Co3 Cu1 Hf8 [#21] was studied in PET-OMat-S (machine-learned potential), where its V/N equals 18.1 Å³ per atom.
Within GGA-PBEsol, Be3 Mn4 S6 Se1 [#160] is found to have a V/N of 17.9 Å³ per atom.
Hf2 N1 Ti1 [#65] was studied in MS1, where its V/N equals 16.2 Å³ per atom.
Within HSE, Mo1 N2 Ta3 [#156] is found to have a V/N of 13.0 Å³ per atom.
Within PET-OMat-S (machine-learned potential), As1 Cs4 Hg2 Sb1 [#38] is found to have a V/N of 46.7 Å³ per atom.
wurtzite ZnSe [P63mc] was studied in SOGGA11, where its V/N equals 24.1 Å³ per atom. Measurements on it find a volume of 22.39 Å³/atom (diffraction).
Within BLYP, Cd1 Zn7 [#225] is found to have a V/N of 17.8 Å³ per atom.
CeCo3B2 [P6/mmm] (+1% biaxial strain in the (0001) plane) was studied in r²SCAN, where its V/N equals 10.9 Å³ per atom. As measured, unstrained CeCo3B2 (P6/mmm) has a volume of 11.23 Å³/atom (diffraction).
Ag2 Al1 Cu2 [#44] (-3% uniaxial strain parallel to [100]) was studied in GGA-PBEsol, where its V/N equals 14.2 Å³ per atom.
Within PET-OMat-S (machine-learned potential), Cr1 O2 Zn1 [#166] is found to have a V/N of 12.2 Å³ per atom.
A15 tungsten was studied in SevenNet-l3i5 (machine-learned potential), where its V/N equals 16.5 Å³ per atom. In the lab, W (Pm-3n) shows a volume of 16.42 Å³/atom (diffraction).
S6 Si5 [#12] (-1.6% uniaxial strain parallel to [100]) was studied in r²SCAN, where its V/N equals 17.8 Å³ per atom.
Within GGA-PBEsol, Pd6NiAg [P4/mmm] is found to have a V/N of 14.3 Å³ per atom.
Mo8 Ta1 [#139] (biaxially strained by +0.5% in the (100) plane) was studied in optPBE-vdW, where its V/N equals 16.3 Å³ per atom.
Al2InGa5As7Sb [Pm] (+0.5% uniaxial strain along [001]) was studied in MACE-MPA-0 (machine-learned potential), where its V/N equals 25.1 Å³ per atom.
Within r²SCAN, MAX-phase Ta2GaC (+2.25% uniaxial strain parallel to [1-100]) is found to have a V/N of 14.3 Å³ per atom.